Simulation summary

With LAK, we obtain for MgBeGe2P4 (I-4) a theoretical band gap of 1.9 eV.
With HSE06 hybrid DFT, we obtain for tetragonal Pd5InAs (P4/mmm, #123) a theoretical band gap of 0.0 eV.
With GW (G0W0@r²SCAN), we obtain for Cd3HgZn2Te6 (P3m1) a theoretical band gap of 1.1 eV.
With r²SCAN+D3(BJ)-ATM, we obtain for rhombohedral CdCN2 (cadmium cyanamide) (R-3m, #166) (+1% biaxial strain in the (0001) plane) a theoretical band gap of 2.7 eV.
With HISS, we obtain for monoclinic TlSbF4 (C2, #5) (-1% biaxial strain in the (001) plane) a theoretical band gap of 5.9 eV.
With r²SCANh, we obtain for In4Se5S (Cm) a theoretical band gap of 1.4 eV.
Calculations on hexagonal Sr3BSbO3 (P63/mmc, #194) with r²SCAN0+SOC yield a theoretical band gap of 3.6 eV.
Calculations on tetragonal MgTl2Se4 (P-42m, #111) with r2SCAN meta-GGA yield a theoretical band gap of 0.6 eV.
With WC, we obtain for orthorhombic KYLuF7 (Amm2, #38) a theoretical band gap of 6.4 eV.
With HSE06 hybrid DFT, we obtain for rhombohedral MgHg3ZnTe5 (R3m, #160) a theoretical band gap of 0.6 eV.
Calculations on B3 beryllium telluride with DD-r²SCANH yield a theoretical band gap of 3.0 eV. When it is measured, the band gap is 2.7 eV (zincblende).
Calculations on RbYF4 (P4/mmm) with GW (G0W0@r²SCAN) yield a theoretical band gap of 9.4 eV.